Calculated properties

Crystal; Space group; Case; measured; Method; Remark; Result
BaAg₂ZrTe₄; Cmm2; +1% uniaxial strain along [010]; -; DFT-PBE; -; "unit-cell parameter a 8.792 Å; cell parameter along the b axis 10.71 Å; length of lattice vector c 6.079 Å; mass density 5.537 g/cm³; nearest-neighbor distance averaged over all atoms 2.845 Å; smallest first-neighbour distance of barium 3.331 Å"
InGaP2; Pmn21; -1% uniaxial strain along [100]; -; DFT-PBEsol; -; "unit-cell parameter a 3.949 Å; cell parameter along the b axis 8.021 Å; length of lattice vector c 5.676 Å; mass density 4.553 g/cm³; nearest-neighbor distance averaged over all atoms 2.394 Å; smallest first-neighbour distance of indium 2.511 Å"
MnFe2CoNi8; Pmm2; +0.8% biaxial strain in the (010) plane; -; DFT-PBE; -; "unit-cell parameter a 3.567 Å; cell parameter along the b axis 3.542 Å; length of lattice vector c 10.72 Å; mass density 8.523 g/cm³; nearest-neighbor distance averaged over all atoms 2.495 Å; smallest first-neighbour distance of cobalt 2.472 Å"
TiCrP; P-62m; at 5 GPa; TiCrP (P-62m) at ambient pressure: a = 6.4, c = 3.29 Å (diffraction); DFT-r2SCAN; -; "unit-cell parameter a 6.338 Å; length of lattice vector c 3.202 Å; mass density 5.851 g/cm³; nearest-neighbor distance averaged over all atoms 2.379 Å; smallest first-neighbour distance of phosphorus 2.273 Å; longest P bond length in the first coordination shell 2.506 Å"
SnCSi₂O₈; P3m1; at 4.5 GPa; -; DFT-PBEsol; -; "unit-cell parameter a 5.221 Å; length of lattice vector c 8.618 Å; mass density 2.571 g/cm³; nearest-neighbor distance averaged over all atoms 1.518 Å; smallest first-neighbour distance of oxygen 1.356 Å; longest O bond length in the first coordination shell 1.599 Å"
Na₅LiF₆; C2/m; -; -; DFT-PBE; -; "unit-cell parameter a 16.92 Å; cell parameter along the b axis 3.254 Å; length of lattice vector c 5.643 Å; mass density 2.675 g/cm³; nearest-neighbor distance averaged over all atoms 2.263 Å; angle β between the conventional lattice vectors a and c 109.4 degrees"
In2Ga3AlAs6; P1; -; -; DFT-r2SCAN; -; "unit-cell parameter a 4.095 Å; cell parameter along the b axis 6.752 Å; length of lattice vector c 10.85 Å; mass density 5.159 g/cm³; nearest-neighbor distance averaged over all atoms 2.481 Å; smallest first-neighbour distance of gallium 2.445 Å"
FeRuCo₂Ni₂; Pm; +1% uniaxial strain along [010]; -; DFT-PBE; -; "unit-cell parameter a 4.387 Å; cell parameter along the b axis 2.563 Å; length of lattice vector c 6.204 Å; mass density 9.335 g/cm³; nearest-neighbor distance averaged over all atoms 2.508 Å; smallest first-neighbour distance of iron 2.539 Å"
Ag₂NiSn; Pm; +2.25% biaxial strain in the (001) plane; -; DFT-PBEsol; -; "unit-cell parameter a 5.310 Å; cell parameter along the b axis 4.546 Å; length of lattice vector c 5.510 Å; mass density 9.820 g/cm³; nearest-neighbor distance averaged over all atoms 2.680 Å; smallest first-neighbour distance of tin 2.616 Å"
WMoSe₂Te₂; P3m1; +0.75% biaxial strain in the (0001) plane; -; rVV10; -; "unit-cell parameter a 3.499 Å; mass density 7.942 g/cm³; nearest-neighbor distance averaged over all atoms 2.663 Å; smallest first-neighbour distance of molybdenum 2.603 Å; longest Mo bond length in the first coordination shell 2.747 Å; (0001) out-of-plane strain -0.397 %"
PdNiGe₂; Pmn2₁; -2.4% uniaxial strain along [010]; -; DFT-PBEsol; -; "unit-cell parameter a 3.568 Å; cell parameter along the b axis 5.403 Å; length of lattice vector c 6.007 Å; mass density 8.899 g/cm³; nearest-neighbor distance averaged over all atoms 2.405 Å; smallest first-neighbour distance of germanium 2.390 Å"
VNb₃S₄Se₄; P3̄m1; -2% biaxial strain in the (0001) plane; -; PBE+D3(BJ); -; "unit-cell parameter a 3.276 Å; length of lattice vector c 23.82 Å; mass density 5.804 g/cm³; nearest-neighbor distance averaged over all atoms 2.479 Å; smallest first-neighbour distance of selenium 2.468 Å; longest Se bond length in the first coordination shell 2.583 Å"
TiSi; Cmmm; -; TiSi (yeite, FeB type, Pnma): density = 4.24 g/cm³ (single crystal, calculated from EBSD cell and empirical formula); DFT-r2SCAN; -; "unit-cell parameter a 3.651 Å; cell parameter along the b axis 4.144 Å; length of lattice vector c 3.808 Å; mass density 4.378 g/cm³; nearest-neighbor distance averaged over all atoms 2.638 Å"
Dy₂FeGa₈; P4/mmm; -; a = 4.229, c = 11.097 Å (Ho2CoGa8 type); DFT-PBE; -; "unit-cell parameter a 4.239 Å; length of lattice vector c 11.19 Å"
WAg; Pm-3m; -; -; DFT-PBEsol; -; "unit-cell parameter a 3.175 Å; mass density 15.13 g/cm³; nearest-neighbor distance averaged over all atoms 2.750 Å"
SnGe₆SeTe₆; Cm; +1.5% uniaxial strain along [100]; -; DFT-PBE; -; "unit-cell parameter a 7.803 Å; cell parameter along the b axis 4.229 Å; mass density 5.818 g/cm³; nearest-neighbor distance averaged over all atoms 2.815 Å; smallest first-neighbour distance of tellurium 2.828 Å; longest Te bond length in the first coordination shell 3.350 Å"
V₂MnB₂; Pnnm; -; -; DFT-PBE; -; "unit-cell parameter a 6.956 Å; cell parameter along the b axis 9.133 Å; length of lattice vector c 2.964 Å"
TaNbC₂; P6̄m2; -1.6% biaxial strain in the (0001) plane; -; DFT (LDA); -; "unit-cell parameter a 2.960 Å; length of lattice vector c 5.721 Å; mass density 11.39 g/cm³; nearest-neighbor distance averaged over all atoms 2.226 Å; smallest first-neighbour distance of niobium 2.233 Å; longest Nb bond length in the first coordination shell 2.233 Å"
ZrPbS; P4/nmm; -3% biaxial strain in the (001) plane; -; DFT-PBEsol; -; "unit-cell parameter a 3.856 Å; length of lattice vector c 8.251 Å; mass density 8.948 g/cm³; nearest-neighbor distance averaged over all atoms 2.657 Å; smallest first-neighbour distance of sulfur 2.623 Å; longest S bond length in the first coordination shell 2.802 Å"
In2PAs; R3m; -; -; DFT-PBE; -; "unit-cell parameter a 4.294 Å; length of lattice vector c 21.05 Å; mass density 4.973 g/cm³; nearest-neighbor distance averaged over all atoms 2.608 Å; smallest first-neighbour distance of indium 2.584 Å; longest In bond length in the first coordination shell 2.675 Å"
Mo₂S₂SeTe; P3m1; -3% biaxial strain in the (0001) plane; -; PBE+D3(BJ); -; "unit-cell parameter a 3.166 Å; length of lattice vector c 12.72 Å; mass density 6.954 g/cm³; nearest-neighbor distance averaged over all atoms 2.461 Å; smallest first-neighbour distance of molybdenum 2.382 Å; longest Mo bond length in the first coordination shell 2.700 Å"
Hf₂Zr₂C₃N; R3̄m; -3.6% biaxial strain in the (0001) plane; -; DFT-PBEsol; -; "unit-cell parameter a 3.148 Å; length of lattice vector c 32.60 Å; mass density 10.50 g/cm³; nearest-neighbor distance averaged over all atoms 2.242 Å; smallest first-neighbour distance of carbon 2.211 Å; longest C bond length in the first coordination shell 2.318 Å"
FeCo₃; Pmm2; -; -; DFT-PBEsol; -; "unit-cell parameter a 2.467 Å; cell parameter along the b axis 4.048 Å; length of lattice vector c 4.269 Å; mass density 9.061 g/cm³; nearest-neighbor distance averaged over all atoms 2.457 Å; smallest first-neighbour distance of cobalt 2.451 Å"
In; Im3̄m; +2% uniaxial strain along [111]; unstrained In (face-centred tetragonal, I4/mmm): density = 7.31 g/cm³ (293 K); DFT-PBE; -; "unit-cell parameter a 3.797 Å; mass density 6.972 g/cm³; nearest-neighbor distance averaged over all atoms 3.266 Å; smallest first-neighbour distance of indium 3.266 Å; longest In bond length in the first coordination shell 3.352 Å; average transverse strain -0.919 %"
Hg₂BrI; I4mm; -; -; DFT-PBEsol; -; "unit-cell parameter a 4.744 Å; length of lattice vector c 11.43 Å; mass density 7.853 g/cm³; nearest-neighbor distance averaged over all atoms 2.637 Å; smallest first-neighbour distance of bromine 2.601 Å; longest Br bond length in the first coordination shell 2.601 Å"
In5GaPAs5; P3m1; -; -; DFT-r2SCAN; -; "unit-cell parameter a 4.244 Å; length of lattice vector c 20.85 Å; mass density 5.356 g/cm³; nearest-neighbor distance averaged over all atoms 2.581 Å"
WCrRu₂N₄; P3m1; -; -; DFT-PBEsol; not the ground state; "unit-cell parameter a 2.850 Å; length of lattice vector c 10.96 Å; mass density 10.64 g/cm³; nearest-neighbor distance averaged over all atoms 2.034 Å"
Zn5S4Se; I-4m2; -; -; DFT-r2SCAN; -; "unit-cell parameter a 3.851 Å; length of lattice vector c 27.18 Å; mass density 4.401 g/cm³; nearest-neighbor distance averaged over all atoms 2.349 Å; smallest first-neighbour distance of selenium 2.425 Å; longest Se bond length in the first coordination shell 2.425 Å"
GeSiCSn; Pmm2; -; -; DFT-PBEsol; -; "unit-cell parameter a 3.143 Å; cell parameter along the b axis 4.039 Å; length of lattice vector c 5.641 Å; mass density 5.366 g/cm³; nearest-neighbor distance averaged over all atoms 2.104 Å; smallest first-neighbour distance of tin 2.258 Å"
Mg₂AsF; R3̄m; at 10 GPa; -; DFT-PBEsol; -; "unit-cell parameter a 4.691 Å; length of lattice vector c 9.075 Å; mass density 4.105 g/cm³; nearest-neighbor distance averaged over all atoms 2.133 Å"
LaFe4P12; Im-3; -1.6% uniaxial strain along [111]; unstrained LaFe4P12 (Im-3): a = 7.832 Å (powder), density = 5.08 g/cm³ (X-ray density, X-ray diffraction); DFT-PBE; -; "unit-cell parameter a 7.822 Å; mass density 5.094 g/cm³; nearest-neighbor distance averaged over all atoms 2.289 Å; smallest first-neighbour distance of phosphorus 2.239 Å; longest P bond length in the first coordination shell 2.376 Å; average transverse strain 0.335 %"
HfTa₂MoC₄; R3m; -1.5% uniaxial strain along [1-100]; -; DFT-r2SCAN; -; "unit-cell parameter a 3.133 Å; length of lattice vector c 31.15 Å; mass density 12.76 g/cm³; nearest-neighbor distance averaged over all atoms 2.212 Å; smallest first-neighbour distance of hafnium 2.254 Å; longest Hf bond length in the first coordination shell 2.286 Å"